Calculated properties

Q: What does DFT (PBEsol) give for TiRu2Ga [#123]?
A: The elastic constant C13 is 171.0 GPa, the elastic constant C33 is 362.3 GPa, the elastic constant C44 is 106.4 GPa, the unscreened plasma energy averaged over polarisation directions is 4.988 eV, the ωp (basal plane) is 4.438 eV and the ħω_p,c is 5.938 eV.

Q: What does r2SCAN meta-GGA give for beta-silicon carbide?
A: The V/N is 10 Å³/atom.
Experiment gives it a volume of 10.35 Å³/atom (diffraction).

Q: What does DFT (PBEsol) give for LiCu2Zn [#225]?
A: The density is 6.871 g/cm3, the nearest-neighbor distance averaged over all atoms is 2.501 Å, the a is 5.777 Å and the ⟨dNN⟩ (Zn site, 8-fold coordination) is 2.501 Å.

Task: estimate the DFT (PBEsol) result for zinc blende cadmium telluride (under uniaxial strain of -1.5% in the [001] direction).
Answer: isotropic Poisson ratio (VRH) 0.351, polycrystalline longitudinal sound velocity 3.238 km s⁻¹, polycrystalline transverse sound velocity 1.552 km s⁻¹ and θD from the mean sound velocity 160.0 K
Experiment gives unstrained CdTe (F-43m) a longitudinal speed of sound of 3.08 km/s and a Debye temperature of 160 K (calorimetric, limit T to 0 K). Experiment gives unstrained CdTe (zincblende, F-43m) a Poisson's ratio of 0.41 and a transverse speed of sound of 1.7 km/s (300 K).

Q: What does HSE06@PBE give for zinc-blende ZnS [F-43m] (-0.5% uniaxial strain along [111])?
A: The calculated min. direct gap is 3.388 eV.
In the lab, unstrained ZnS (F-43m) shows a band gap of 3.7 eV (295 K, optical transmission).

Q: What does r2SCAN meta-GGA give for cubic BAs [F-43m] (+2.4% biaxial strain in the (001) plane, other dimensions held)?
A: The calculated min. direct gap is 3.137 eV.
In experiments on unstrained BAs (zinc blende, F-43m), the smallest direct gap is 4.12 eV (300 K, spectroscopic ellipsometry).

Q: What does DFT (PBEsol) give for Ga2AlP2Sb [I-4m2]?
A: The elastic constant C13 is 52.66 GPa, the elastic constant C33 is 107.0 GPa, the elastic constant C44 is 50.09 GPa, the isotropic Poisson ratio (VRH) is 0.261, the hardness (Vickers, empirical estimate) is 6.188 GPa and the polycrystalline longitudinal sound velocity is 5.461 km s⁻¹.

Task: estimate the r2SCAN meta-GGA result for thallium chloride [#225] (with the lattice vectors of CsCl).
Answer: K0 4 GPa
Experiment gives unstrained TlCl (CsCl type, Pm-3m) a bulk modulus of 24.04 GPa (single crystal, 300 K, adiabatic, ultrasonic pulse).